Computed values

When CdSn3Te4 (space group P4/mmm, no. 123) is calculated with HSE (remark: doubtful: it includes the strain energy of another functional's geometry), the formation enthalpy is -0.30 eV per atom.

When neutral Au on the Ag site (AuAg) in CsAgAu2Se2 (space group C2/m, no. 12) (36-atom cell, chemical potentials of the pure elements) is calculated with PET-MAD-S 1.6 (machine-learned potential), the E_form is 0.10 eV.

When a neutral vacancy on the Nb sublattice (VNb) (next to 4 S and 2 Se) in NbMoS2Se2 (space group Imm2, no. 44) (24-atom simulation cell) is calculated with r²SCAN, the density of states N(E) averaged over approximately EF ± 0.4 eV is 0.270 states/eV per atom.

We ran GGA-PBEsol on Mn28Co (space group I-43m, no. 217) and found that its density of states N(E) averaged over approximately EF ± 0.4 eV is 1.292 states/eV per atom, its spin polarization around the Fermi energy is 3.47 % and its maximum local spin moment is 1.629 Bohr magnetons.

When CoNi2B (space group P1) is calculated with GGA-PBEsol, the density of states N(E) averaged over approximately EF ± 0.4 eV is 1.060 states/eV per atom, the spin polarization around the Fermi energy is -32.26 % and the maximum local spin moment is 1.267 Bohr magnetons.

When Rh at the Ir position (RhIr) in Ti2CrIr (space group Fm-3m, no. 225) (1 in every 8 substituted) is calculated with r²SCAN, the density of states N(E) averaged over approximately EF ± 0.4 eV is 0.640 states/eV per atom, the spin polarization around the Fermi energy is -72.23 %, the total spin moment per cell is 6.471 Bohr magnetons and the maximum local spin moment is 1.617 Bohr magnetons.

When Ba3MnN3(0001) (space group P6_3/m, no. 176) (10.9 Å thick) is calculated with HSE, the WF is 2.30 eV.

We ran LDA on a sheet of CaPb2Br6 (space group C2/m) (2 layers) and found that its EA is 4.05 eV.

We ran rVV10 on Zn at the Cu position (ZnCu) in Cu2PtC6N8H6 (space group P-3m1, no. 164) (1 in every 6 substituted) (remark: doubtful: the cell isn't fully relaxed) and found that its calculated largest eigenvalue gap in the neighborhood of the Fermi level is 1.512 eV and its calculated HOMO-LUMO gap is 0.016 eV.

We ran MACE-MPA-0 (machine-learned potential) on Zr6N5O (space group C2/m) and found that its compression modulus is 230 GPa.

When W substituting for Nb in VNb2TaC4 (space group P4/mmm) (1 in 8) is calculated with GGA-PBEsol, the substitutional energy is 1.32 eV.

When the (101) surface of RaMnSbF (space group P4/nmm) (8.2 Å film) is calculated with HSE (remark: not the ground state), the total magnetic moment per atom is 1.23 μ_B/atom.

We ran optB88-vdW on As substituting for O in AgNCO (space group P21/m) (1 in 8) and found that its total spin moment per cell is 1 Bohr magnetons and its maximum local spin moment is 0.383 Bohr magnetons.

When the (001) surface of Mg2LaPd (space group Cmcm) (12.4 Å film) is calculated with r²SCAN, the density of states N(E) averaged over approximately EF ± 0.2 eV is 0.440 states/eV per atom.

We ran HISS on the (100) surface of VAu (space group P21/m) (10.9 Å film) (remark: doubtful: it includes the strain energy of another functional's geometry) and found that its surface energy σ is 1.37 J/m^2.

When the (010) surface of Cs2Al2P2S (space group C2/m) (9.9 Å film) is calculated with r2SCAN+SOC, the calculated E_gap is 2.02 eV.

When LiRuO3 (space group R-3c) is calculated with GGA-PBEsol, the formation enthalpy is -1.35 eV per atom.

We ran MS2 on a neutral Te vacancy in Pb3SnSe3Te (space group Amm2) (32-atom cell, from the pure elements) (remark: doubtful: it includes the strain energy of another functional's geometry) and found that its E_form is 2.33 eV.

We ran EAM (force field) on AgCuAl3(11-20) (space group P-3m1, no. 164) (8.4 Å thick) and found that its surface energy σ is 0.87 J/m^2.

We ran vdW-DF2 on CaLa2Pt2PdSn3(110) (space group Amm2, no. 38) (7.9 Å thick) (remark: doubtful) and found that its density of states N(E) averaged over approximately EF ± 0.2 eV is 0.575 states/eV per atom.

We ran r²SCAN on a neutral Al-on-Ti antisite in Ti2TaNi2Al5 (space group P4/mbm) (40-atom cell) and found that its density of states N(E) averaged over approximately EF ± 0.4 eV is 0.575 states/eV per atom.

When RaAs2O6(10-11) (space group P-31m, no. 162) (10.4 Å thick) is calculated with GGA-PBEsol (remark: doubtful: the cell isn't fully relaxed), the EA is 3.78 eV.

We ran LDA on ScGeSbSe4 (space group R3m, no. 160) and found that its density of states N(E) averaged over approximately EF ± 0.4 eV is 0.153 states/eV per atom.

When BiSeO3Cl (space group P2_12_12_1, no. 19) is calculated with HSE, the lattice parameter along the a axis is 6.724 Å, the lattice constant b is 8.026 Å and the c is 8.671 Å. Measurements on BiSeO3Cl (P212121) find a = 6.353, b = 7.978, c = 8.651 Å (single crystal, 295 K, single-crystal X-ray diffraction, on the paper's own axes).

We ran MS-PBEl on BaSrZn4AlSn3 (space group I2_12_12_1, no. 24) (remark: doubtful) and found that its density of states N(E) averaged over approximately EF ± 0.4 eV is 0.249 states/eV per atom.

When Pt4LiCu11 (space group Pmmm, no. 47) (dopant pair: middle) is calculated with HSE, the density of states N(E) averaged over approximately EF ± 0.4 eV is 0.253 states/eV per atom.

We ran PET-OMAD-S (machine-learned potential) on La substituting for Y (site 2 of 4) in Y4CuSn8 (space group Pmm2) (1 in 8) and found that its substitutional energy is 0.26 eV.

When In4AlBP4As2 (space group P1, no. 1) is calculated with r²SCAN, the formation enthalpy is -0.30 eV per atom.

When Hf3ZrSe8 (space group P1, no. 1) is calculated with r²SCAN, the mean nearest-neighbour (NN) distance of hafnium for a coordination number of 7 is 2.739 Å.

When a neutral vacancy on the C sublattice (VC) (site 5 of 6) in Nb3WSi2C6 (space group P3m1, no. 156) (36-atom cell, chemical potentials of the pure elements) is calculated with SOGGA11 (remark: doubtful: it includes the strain energy of another functional's geometry), the E_form is 1.73 eV.

When Cs4CaF5 (space group I4/m) is calculated with r²SCAN, the lattice parameter along the a axis is 11.31 Å, the c is 4.504 Å, the D_calc is 3.845 g/cc, the ⟨dNN⟩ is 2.580 Å and the minimum interatomic distance is 2.252 Å.

We ran HSE03 on AgCrP2S6 (space group P2/c, no. 13) (remark: not the ground state) and found that its me* is 1.34 m₀.